DFT results

- CdIn₃₀TcSe₄₀S₈ in P1: r²SCAN+rVV10 volume 25 Å³ per atom
- Tm₂Ru₂Sn(201) surface in P4/mbm: DFT-r2SCAN adsorption energy of whole N2 in r2SCAN -1.45 eV
- Al₂GeTe₂ in P2₁/m: r²SCAN+rVV10 magnetic moment 0.0 μB per atom
- Mg5W2N7 in P-1, no spin: DFT-r2SCAN density 6.88 g/cm³, cohesive energy 5.10 eV/atom
- La₇Gd₉Si₈O₄₀ in P1, site: La1: a calculation of Ce³⁺'s light (r²SCAN+U ΔSCF and a learned potential's force constants) width of each of Ce³⁺'s two emission bands at 300 K 335 meV
- CsVO₂Cl₂(111) surface in Pnma: r²SCAN+rVV10 surface energy 0.2 J/m²
- HfOs(210) surface in Pm3̄m: DFT-r2SCAN work function 4.0 eV
- CaLaN₃(001) surface in Cmcm: DFT-r2SCAN surface energy 0.6 J/m²
- α-Na2S2 in P-62m, (11-21) surface: r²SCAN+rVV10 (remark: may be polar) surface energy 0.5 J/m²
- Zr₅CN₄ in R3̄m, dilute Cu dopant: DFT-r2SCAN heat of solution of Cu 2.58 eV, heat of solution of Cu at saturation 2.58 eV, change of volume by one atom of Cu -1.9 Å³, excess of the heat at saturation over that from the element 0.00 eV
- CdFe₁₅TiGe₇O₃₂ in Cm: r²SCAN+U largest atomic moment 3.49 μB, magnetisation 0.00 T, lead of parallel spins over the best other order -11 meV per magnetic atom
- Nb₃VO₁₀ in P2₁/c: DFT-r2SCAN magnetic moment 0.0 μB per atom
- Ti₂FeCo₃Ga₂ in Pn3̄m: DFT-r2SCAN formation energy -0.4 eV per atom
- Ti₄Os₇IrSi₄ in P4̄3m: DFT-r2SCAN volume 14 Å³ per atom
- La₂ThV₂N₆ in I4/mmm: DFT-r2SCAN formation energy -1.6 eV per atom
- CaPaF₆ in Fm3̄m: DFT-r2SCAN volume 22 Å³ per atom
- SbO₂(OH) in P1̄, scheme: MBD-FI, parts: layers: HSE06 without dispersion (on r²SCAN+D4's structures) exfoliation energy in HSE06 without a dispersion term 15.0 meV/Å²
- NiAu₃ in P4/mmm: DFT-r2SCAN largest atomic moment 0.57 μB, magnetisation 0.00 T, size of the spin polarisation at Fermi level 0.00 %, lead of parallel spins over the best other order -18 meV per magnetic atom
- Ni₃Si₄O₁₂ in P1̄: r²SCAN+U shear modulus 29 GPa, Young's modulus 70 GPa
- HfZr₃Fe₄Ge₂Si₂ in Pmm2: DFT-r2SCAN formation energy -0.6 eV per atom
- Chevrel-phase Mo₃S₄, treated as non-magnetic: DFT-r2SCAN formation energy -0.8 eV per atom
- MgIr₈Ga₇(210) surface in Pm3̄m: DFT-r2SCAN surface energy 1.8 J/m²
- Zn₂I₃F in Cmc2₁: DFT-HSE06 calculated least direct gap 4.55 eV, density 3.32 g/cm³
- Ga2Al7 in R-3m: DFT-r2SCAN bulk modulus 85 GPa